First-principles data

crystal  space group  theory  result  experiment
YPtBi  F-43m  DFT (PBEsol)  a-axis length 6.649 Å; calculated density 11.14 g cm⁻³; mean nearest-neighbor separation 2.879 Å  a = 6.65 Å (half-Heusler, powder X-ray diffraction)
FeCoB2  I-4m2  PET-OMat-S (machine-learned potential)  volume per atom 7.9 A^3/atom  -